Calculated properties

Formula  Symmetry  Theory  Calculated band gap [eV]  experimental value
Rb2BaPb  Fm-3m  r²SCAN+rVV10  0.05  -
BaPd  Cmcm  r2SCAN meta-GGA  0.00  -
NaLiBe₃O₄  P-6m2  r²SCAN+rVV10  3.46  -
K₃SbSe₃  R3c  HSE06 hybrid DFT  3.01  -
YCuS₂  Pnma  HSE06 hybrid DFT  2.67  -
Ra₂BaPoO₆  Fm-3m  DD-r²SCANH with spin-orbit coupling  4.52  -
SrPa₂O₆  C2/c  HSE06 hybrid DFT  4.68  -
K2NiI6  Fm-3m  HSE06 hybrid DFT  0.00  -
niobium oxytrifluoride  I4  r²SCAN+rVV10  4.66  -
NiPS  P2₁/c  HSE06 hybrid DFT  1.30  -
NiFeO(AsO4)  C2/c  HSE06 hybrid DFT  3.16  -
AgAuSe  Imma  HSE06 hybrid DFT  3.34  -
Cs₁₆Lu₅Al₁₁O₃₂  P1  HSE06 hybrid DFT  5.34  -
arsenic pentafluoride  P6₃/mmc  HSE06 hybrid DFT  7.63  -
HgCdS₂  I-42d  DD-RSH-CAM with spin-orbit coupling  1.56  -
CrNi₃B₄  Pmc2₁  r2SCAN meta-GGA  0.00  -
NaAgIn2S4  R-3m  r²SCAN+rVV10  1.09  -
AcRu₂P₂  I4/mmm  r2SCAN meta-GGA  0.00  -
Tl₃BrF₂  P2₁/m  HSEsol  3.67  -
thallium oxychloride  Pmmn  HSE06 hybrid DFT  1.89  -
cesium perchlorate  P-3m1  HSE06 hybrid DFT  7.43  -
Cs2BaPa2O7  I4/mmm  HSE06 hybrid DFT  4.89  -
FePtO4  P21/m  r2SCAN meta-GGA  0.69  -
BaSrZrSnO₆  F-43m  HSE06 hybrid DFT  6.02  -
NaAuF4  I4/mcm  DD-r²SCANH with spin-orbit coupling  7.05  -
RbLi₂Bi  Fm-3m  HSE06 hybrid DFT  1.02  -
bismuth cobaltite  Pcca  r2SCAN meta-GGA  0.21  BiCoO3 (tetragonal perovskite, P4mm): band gap 1.7 eV (powder, soft X-ray emission and absorption)
BaPa₂O₆  P-3m1  r²SCANh  4.53  -
Rb₂Ba₂BiI₃  R-3m  HSE06 hybrid DFT  1.76  -
cesium dichloroiodide  R-3m  DD-r²SCANH with spin-orbit coupling  4.42  -
K₂PtAs₂  Cmcm  HSEsol  1.07  -
tin dichloride difluoride  Cmce  r2SCAN meta-GGA  3.06  -